compound	symmetry	system	method	result	observed
thorium iridium phosphide ThIrP	I41md, #109	-	r2SCAN meta-GGA	formation energy per atom -1.40 eV/atom	-
LiSr2PdH6	P4/mmm	no spin	r2SCAN meta-GGA	mean atomic volume 11.3 Å³ per atom	-
BiThO3(IO3)	Pc, #7	-	HSE06 hybrid DFT	computed lowest direct bandgap 3.77 eV; computed SOC-corrected band gap 3.53 eV	-
Ba5H2O2I4	Cmcm	-	G0W0 with spin-orbit coupling	computed bandgap 5.54 eV	-
Sc2GeO	R-3m, #166	-	r2SCAN meta-GGA	mass per unit volume 4.90 g/cc; Fermi-level density of states 0.61 per eV per atom	-
NbO2Br2	P-1, #2	-	r²SCAN+D4	mass per unit volume 4.59 g/cc; energy above the convex hull of competing phases 22 meV/atom	-
lithium tetrasilicate	P2, #3	-	r2SCAN meta-GGA	clamped-ion dielectric permittivity ε(∞) 2.12	-
NaGaTe2	I4/mcm	-	r²SCAN+rVV10	lowest optical phonon frequency at Γ 65 cm^-1; highest zone-centre vibrational frequency including the LO shift 233 cm^-1; mean polar phonon frequency 92 cm^-1	-
AlPBr5Cl3	R3, #146	-	r²SCAN+D4	mean atomic volume 34.2 Å³ per atom	-
ditantalum pentoxide	I41/amd, #141	-	HSE06 hybrid DFT	computed bandgap 3.79 eV	Ta2O5 (phase not stated): band gap = 3.85 eV (crystalline)
mercury manganese oxide HgMnO3	R-3c, #167	-	r²SCAN+U	magnetic moment 0.60 μB per atom	-
Sc(CN2)F	Amm2	-	HSE06 hybrid DFT	formation energy per atom -1.55 eV/atom	-
Th2TlSb	R-3m	-	DFT-LDA	formation energy per atom -0.46 eV/atom	-
lanthanum ditelluride	P4/nmm, #129	-	r2SCAN meta-GGA	mass per unit volume 6.74 g/cc; energy above the convex hull of competing phases 5 meV/atom; energy of cohesion 4.44 eV/atom; Fermi-level density of states 0.17 per eV per atom	density = 6.82 g/cm³ (Fe2As structure)
strontium aluminum silicide Sr4AlSi7	R3, #146	-	r2SCAN meta-GGA	magnetic moment 0.00 μB per atom	-
strontium calcium aluminum germanide SrCaAl2Ge2	P-6m2, #187	-	PBEsol with the coupling to phonons	Sommerfeld constant γ 5.76 mJ/(mol K²)	-
thorium copper silicide ThCu2Si2	I4/mmm, #139	-	r2SCAN meta-GGA	ρ_ph(300 K) along the best-conducting direction (r2SCAN) 22.16 μΩ cm; ratio of the largest to the smallest principal resistivity calculated with r2SCAN 1.47; phonon-limited resistivity at 77 K from the Ziman formula (r2SCAN) 4.05 μΩ cm; temperature coefficient of resistivity (TCR) due to electron-phonon scattering at room temperature, calculated with r2SCAN 0.37 % per K; Drude relaxation time at room temperature (r2SCAN) 14.4 fs; r2SCAN plasma frequency 3.70 eV	-
dithallium tritelluride	C2/c, #15	-	HSE06 hybrid DFT	computed bandgap 0.91 eV	band gap = 0.7 eV (single crystal, conductivity and Hall effect)
intermetallic Cu4CdIn	F-43m, #216	-	DFT (PBEsol)	electron-phonon-coupling-weighted log-average phonon energy 11.3 meV; intrinsic London penetration depth 32 nm; clean-limit coherence length 4063 nm; electron–phonon coupling constant times mean square phonon energy 75 meV²	-
Mg2Ti4C3O3	P-3m1, #164	-	a learned potential, on a structure that the potential relaxed and DFT didn't	volume after relaxation with a machine-learning interatomic potential instead of DFT 9.77 Å³ per atom; MLIP formation energy (MLIP-relaxed structure, no DFT relaxation) -1.960 eV/atom; ΔE_MLIP vs. competing phases (MLIP-relaxed, not DFT-relaxed) 40 meV/atom	-
sodium yttrium indium oxide Na2YInO4	C2/m, #12	-	r2SCAN meta-GGA	formation energy per atom -2.44 eV/atom	-
LiYO2	P-4n2	-	r2SCAN meta-GGA	mass per unit volume 4.35 g/cc; energy of cohesion 5.93 eV/atom	LiYO2 (phase not stated): density = 4.12 g/cm³
Be4N2S	Fd-3m	-	time-dependent r²SCAN	main EELS peak energy (TDDFT) 23.8 eV	-
half-Heusler ScPdBi	F-43m	element: Pd	r2SCAN meta-GGA	average screening contribution to the Pd 3d5/2 shift 0.99 eV	-